Calculated properties

Ag2GaAlTe4 (I-4) by DFT (PBEsol) → CBM effective mass 0.08 mₑ
Sn3Si3CGe5 (P3m1) by DFT (PBEsol) → enthalpy of formation 0.26 eV per atom
Sc6TeSe5 (P3m1) by HSE06 hybrid DFT → computed electronic band gap 0.00 eV
CoO2 (cobalt dioxide), freestanding sheet, +0.8% uniaxial strain in its plane, at right angles to a shortest lattice vector by PET-OMat-S (machine-learned potential) → strain energy E_s 0.631 meV/atom, σ_2D (uniaxial, tensile positive) 1.034 N/m
Pb3Zr3In2N2 (P-4m2) by PET-MAD-S 1.6 (machine-learned potential) → lowest zone-center optical phonon frequency (negative if imaginary) -39.91 cm^-1
HfTa2Nb2C5 (Imm2) by PET-OMAD-S (machine-learned potential) (remark: without LO-TO splitting) → ω_max(Γ) 653 cm^-1
Si2GeO6 (C222), -2% biaxial strain in the (001) plane by HSE06@PBE → computed minimum direct band gap 6.665 eV
wurtzite magnesium oxide, -1.5% biaxial strain in the (11-20) plane by rigid-ion Morse (force field) → volume 11.9 Å³/atom; vs experiment: unstrained MgO (Fm-3m): volume 9.34 Å³/atom (diffraction)
14H-silicon carbide by MEAM (force field) → volume 10.4 Å³/atom; vs experiment: volume 10.35 Å³/atom (diffraction)
cubic BaZrO3 (Pm-3m), +0.8% biaxial strain in the (110) plane by DFT (PBE) → lowest zone-center optical phonon frequency (negative if imaginary) 89.22 cm^-1, average ε_∞ 4.880; vs experiment: unstrained BaZrO3 (Pm-3m): electronic permittivity 4
paraelectric lithium tantalate, at 12 GPa by DFT (PBEsol) → volume 9.9 Å³/atom; vs experiment: LiTaO3 (R3c) at ambient pressure: volume 10.57 Å³/atom (293 K, diffraction)
tetragonal hafnium oxide by PW91 → enthalpy of formation -3.61 eV per atom; vs experiment: HfO2 (monoclinic, P21/c): formation enthalpy -1144.7 kJ/mol, or -3.9547 eV/atom (298 K)
Ga2AlP3 (P3m1), -1.2% uniaxial strain along [1-100] by PET-OMat-S (machine-learned potential) → strain energy E_s 1.217 meV/atom, longitudinal stress in uniaxial tension (+) or compression (−) -1.537 GPa
Al4PSb3 (Pmm2), +1% biaxial strain in the (001) plane by HSE06@PBE → computed minimum direct band gap 1.239 eV
Mo (Im-3m) by DFT (PBE) → bulk modulus B 260 GPa; vs experiment: bulk modulus 272.5 GPa (300 K)
TaNbC2 (R-3m), +2.25% uniaxial strain along [0001] by DFT (PBE) → computed electronic band gap 0.00 eV